Computed values

* orthorhombic CsAsSe₂ (Pbca): HSE06 calculated electronic band gap 2.00 eV
* tetragonal LiFe(HPO₃)₂ (I4̄2d): r2SCAN+U nearest-neighbour H–P distance 1.40 Å, nearest-neighbour P–O distance 1.52 Å, nearest-neighbour Li–O distance 1.96 Å, nearest-neighbour Fe–O distance 1.98 Å
* SnO (Pbcm): HSE06 calculated electronic band gap 2.31 eV [expt.: SnO (P4/nmm): band gap 0.7 eV]
* monoclinic YPd₄Au₅ (C2/m): r²SCAN g(EF) 0.31 per eV per atom